With HSE06, we obtain for Y₃Ru₂In(101) [P4/mmm] (9.8 Å thin film) a theoretical energy band gap of 0.0 eV.
Calculations on a sheet of Sn3S4Se2 with HSE06 (remark: doubtful) yield an electron affinity (EA) of 4.9 eV.
With SCAN, we obtain for cubic zirconium trialuminide a D(E) averaged from about 0.4 eV below to about 0.4 eV above EF of 0.408 states/eV per atom.
Calculations on Nb5Mo [P4/mmm] with r²SCAN yield a theoretical energy band gap of 0.0 eV.
Calculations on a two-dimensional crystal of tin dioxide [P3̄m1] (1-layer) with LDA yield an electron band mass of 0.35 m_e.
Calculations on a neutral vacant selenium site (site 1 of 3) in a sheet of InGa₅Te₃Se₃ (supercell of 36 atoms) with LDA (remark: doubtful) yield an electron affinity (EA) of 3.7 eV.
Calculations on the (001) surface of gamma-LiFeO2 [I41/amd] (8.1 Å film) with LDA yield a theoretical energy band gap of 0.0 eV.
Measurements on Cu2ZnSiTe4 (I-42m) find a = 5.972 Å (tetragonal). Calculations on stannite Cu2ZnSiTe4 [I-42m] with r²SCAN yield a unit-cell parameter a of 5.978 Å and a c-axis lattice parameter of 11.90 Å.
In experiments on Sn3O4 (P21/c), the band gap is 2.61 eV (nanostructure, diffuse reflectance). With rev-vdW-DF2, we obtain for Li substituting for Sn (3-fold site) in Sn3O4 [P21/c] (16.7% Li) a theoretical widest DOS gap near the Fermi level EF of 1.656 eV and a theoretical electronic gap between occupied and empty levels of 0.000 eV.
With SOGGA, we obtain for Cu₂SnBi(101̄0) [P3̄m1] (7.3 Å thin film) a work function φ of 4.2 eV.
With PBEsol, we obtain for a neutral vacant aluminum site in In₂AlN₂As [Imm2] (30-site supercell, all Δμ = 0 relative to the elemental phases) an E_f of 4.0 eV.
Calculations on Ti₆CSb₂(101) [Fm3̄m] (9.6 Å thin film) with HISS (remark: doubtful: it includes the strain energy of another functional's geometry) yield a specific surface energy of 1.5 J/m².
Calculations on Ga₈PAs₆Sb [Cm] with r²SCAN yield an E_f of -0.4 eV/atom.
Calculations on Au₂Zn₂In(100) [P4/mbm] (11.7 Å thin film) with HSE06 (remark: doubtful: the k-mesh, or the interpolation on it, may be too coarse) yield a D(E) averaged from about 0.2 eV below to about 0.2 eV above EF of 0.331 states/eV per atom.
Calculations on ScCo₄Sb₂ [P4₂/mnm] with BEEF-vdW (remark: doubtful: it includes the strain energy of another functional's geometry) yield an E_f of -0.1 eV/atom.
Calculations on BaSr₂Ag₆ [P6/mmm] with HISS yield a theoretical energy band gap of 0.0 eV.